Computed values

According to PET-OMat-S (machine-learned potential), Sr2Rh2Pt in Immm has an atomic volume of 23 A^3/atom.

At the r2SCAN level, hexagonal LaF₃ in P6₃/m shows a calculated energy gap of 7.3 eV. When LaF3 (P-3c1) is measured, the optical gap is 10.1 eV (295 K, synchrotron VUV absorption edge).